r2SCAN+U gives cubic perovskite KMnF3 a spin moment at the Mn site of 4.23 Bohr magnetons. In the lab, it shows an ordered moment of 5.1 μB (perovskite, for Mn, neutron diffraction).
r2SCAN meta-GGA gives antifluorite Mg2Sn a second-order elastic constant C33 of 89.4 GPa, a second-order elastic constant C44 of 40.3 GPa and a second-order elastic constant C66 of 40.3 GPa. In the lab, it shows a C44 of 36.6 GPa.
HSEsol predicts that MgTe2O5 (space group Pbcn) has a static ε_r of 14.4. In the lab, it shows a static permittivity of 10.5 (ceramic, at 5.3 GHz).
HSE06+D3 gives Rb2Zn3(SeO3)4 (space group P21/c, #14) a formation energy from the elements of -1.28 eV atom⁻¹.
RPBE gives spinel ZnGa2O4 a second-order elastic constant C33 of 216 GPa, a second-order elastic constant C44 of 102 GPa and a second-order elastic constant C66 of 102 GPa.
r2SCAN0 predicts that Na2Ti3O7 (space group P21/m, #11) (at the r2SCAN geometry) has a calculated E_g^dir of 5.92 eV. Measurements on it find an optical gap of 3.7 eV (pristine, undoped, UV-vis diffuse reflectance).
r2SCAN+D4 gives corundum-type Co4Nb2O9 a spin moment at the Co site of 2.52 Bohr magnetons. In the lab, it shows an ordered moment of 2.32 μB (trigonal, for Co, neutron diffraction).
r2SCAN0 gives NaInSe2 (space group R-3m, #166) a calculated E_g^dir of 3.13 eV.